DFT results

Task: estimate the SevenNet-0 (machine-learned potential) result for ZnTe ((001) biaxial strain, ε = -1.2%).
Answer: ΔE vs. the undeformed cell 1.229 meV/atom and average in-plane stress (σxx + σyy)/2 (tensile > 0) -0.558 GPa

Q: What does AM05 give for KLi2CuO2 [I4mm]?
A: The electron band mass is 0.85 mₑ.

Task: estimate the rev-vdW-DF2 result for SnGeSb4Te8 [P2/m] (uniaxial [100] strain of +0.75%) (remark: doubtful: the gap is so narrow that the bands may be crossed or inverted).
Answer: calculated bandgap 0.1 eV

Task: estimate the PBE+U result for BaCrSi2O7 [Cmcm].
Answer: largest single-site spin moment (m_max) 2.140 Bohr magnetons

Q: What does r2SCAN+D3(BJ) give for BaSr2Ge3O9 [P4/mmm]?
A: The calculated minimum direct energy gap is 1.074 eV.

Task: estimate the PBE+rVV10L result for 2H-SnS2 [P-3m1] (uniaxial [11-20] strain of -1%).
Answer: volume per atom 24 Å³ per atom

Task: estimate the HSE06@PBE result for tetragonal SrZrO3 [I4/mcm] (uniaxial [001] strain of +0.8%).
Answer: calculated bandgap 5.5 eV

Task: estimate the r2SCAN result for TaIrO4 [P21/c] (at p = 5 GPa).
Answer: volume per atom 10 Å³ per atom

Task: estimate the PBE result for BaMnGe [P4/nmm] ((001) biaxial strain, ε = -2.4%).
Answer: electronic DOS in a window of about ±0.2 eV centered on the Fermi energy 0.589 states/eV per atom, largest single-site spin moment (m_max) 3.318 Bohr magnetons, ΔE vs. the undeformed cell 5.169 meV/atom and average in-plane stress (σxx + σyy)/2 (tensile > 0) -1.082 GPa
When unstrained BaMnGe (P4/nmm) is measured, the ordered moment is 3.7 μB (for Mn, by neutron diffraction).

Q: What does r2SCAN+rVV10 give for HfPtS2Se2 [Pm] (shear strain of +6.75% between the [010] and [100] directions)?
A: The ΔE vs. the undeformed cell is 3.231 meV/atom and the τ_shear is 0.679 GPa.

Task: estimate the PBEsol result for RhPt2Ni [P3m1] (keeping the CoPt2Ni lattice).
Answer: calculated bandgap 0.0 eV

Task: estimate the PBEsol result for NiSe2 [Pa-3].
Answer: electronic DOS in a window of about ±0.4 eV centered on the Fermi energy 0.597 states/eV per atom

Task: estimate the PBE result for WZ InP (uniaxial [0001] strain of +3%).
Answer: ΔE vs. the undeformed cell 7.448 meV/atom and applied uniaxial stress (σ > 0 for tension) 3.102 GPa

Task: estimate the PBE result for RuPdGe [P4/nmm] ((001) in-plane biaxial strain of +3%, no out-of-plane cell relaxation).
Answer: electronic DOS in a window of about ±0.2 eV centered on the Fermi energy 1.217 states/eV per atom, electron spin polarization in an energy window around EF -8.73 %, largest single-site spin moment (m_max) 0.498 Bohr magnetons, ΔE vs. the undeformed cell 23.51 meV/atom and average in-plane stress (σxx + σyy)/2 (tensile > 0) 7.661 GPa

Q: What does PET-OMat-S (machine-learned potential) give for ZrTi6PtSi8 [Pm] (uniaxial [001] strain of +1.5%)?
A: The volume per atom is 15 Å³ per atom.

Q: What does PBE give for Ti2CN [P4/mmm]?
A: The volume per atom is 10 Å³ per atom.

Task: estimate the PBEsol result for BaSrHf2O6 [Fm-3m] (+0.8% biaxial strain in the (110) plane).
Answer: mass density 7.928 g cm⁻³, mean nearest-neighbour (NN) spacing 2.236 Å, smallest first-neighbour distance of oxygen 2.066 Å, first-shell O bond distance (max.) 2.080 Å and relative change in the (110) interplanar spacing -0.539 %

Q: What does revPBE give for B2 RuAl [Pm-3m] ((001) biaxial strain, ε = +2%)?
A: The electronic DOS in a window of about ±0.2 eV centered on the Fermi energy is 0.802 states/eV per atom and the Fermi velocity averaged over the Fermi surface is 5.461 10⁵ m/s.

Q: What does PBE give for LaAlO3 [I4/mcm] (+3% biaxial strain in the (001) plane, other dimensions held) (remark: without LO-TO splitting)?
A: The highest Γ-point phonon frequency is 675 cm^-1.

Task: estimate the PBEsol result for Ge2SnN4 [Cc].
Answer: isotropic shear modulus μ (Hill approximation) 68.63 GPa, Young's modulus (Voigt–Reuss–Hill average) 176.5 GPa, VRH Poisson's ratio 0.286, HV (empirical estimate) 10.36 GPa and polycrystalline longitudinal sound velocity 6.125 km/s

Q: What does GFN1-xTB (tight binding) give for α-Si3N4 [P31c] ((0001) biaxial strain, ε = -0.5%)?
A: The ΔE vs. the undeformed cell is 0.635 meV/atom and the average in-plane stress (σxx + σyy)/2 (tensile > 0) is -1.741 GPa.

Task: estimate the PBE result for Ta2WZrSi4 [Pmm2].
Answer: electronic DOS in a window of about ±0.2 eV centered on the Fermi energy 0.413 states/eV per atom

Task: estimate the SevenNet-0 (machine-learned potential) result for Sb2Ga2PAs3 [Cm].
Answer: formation energy -0.1 eV/atom

Task: estimate the HSE06 result for PbHgSSe [P4/mmm].
Answer: calculated bandgap 0.0 eV

Q: What does PBE give for Sr2TiSnO6 [I4/m] (keeping the Sr2ZrSnO6 lattice) (remark: doubtful)?
A: The hole conductivity effective mass (directional harmonic mean) is 1.780 mₑ.

Task: estimate the PBEsol result for GaAlO3 [R3c] (uniaxial [0001] strain of +1.6%).
Answer: unit-cell edge length a 4.875 Å, length of lattice vector c 13.41 Å, mass density 5.223 g cm⁻³, mean nearest-neighbour (NN) spacing 1.889 Å, smallest first-neighbour distance of aluminum 1.882 Å and first-shell Al bond distance (max.) 1.977 Å

Task: estimate the HSE06@PBE result for BAl2N3 [P3m1].
Answer: calculated minimum direct energy gap 5.435 eV

Q: What does PBE+D3(BJ) give for 1T-TiSe2 [P-3m1] (+0.5% biaxial strain in the (0001) plane)?
A: The electronic DOS in a window of about ±0.2 eV centered on the Fermi energy is 0.310 states/eV per atom, the Fermi velocity averaged over the Fermi surface is 4.089 10⁵ m/s, the ΔE vs. the undeformed cell is 0.277 meV/atom and the average in-plane stress (σxx + σyy)/2 (tensile > 0) is 0.658 GPa.

Q: What does PBEsol give for CaFeSi2O6 [C2/c] (-1% biaxial strain in the (100) plane)?
A: The magnetic moment per atom is 0.4 μB per atom.

Task: estimate the vdW-DF-cx result for B2 AuZn [Pm-3m].
Answer: volume per atom 15 Å³ per atom
In experiments on AuZn (Pm-3m), the volume is 16.23 Å³/atom (diffraction).

Task: estimate the LDA result for SrSnS3 [R3m] (remark: doubtful: it includes the strain energy of another functional's geometry).
Answer: formation energy -0.9 eV/atom

Q: What does PBE0 give for PbFe2TiO6 [R3]?
A: The magnetic moment per atom is 0.0 μB per atom.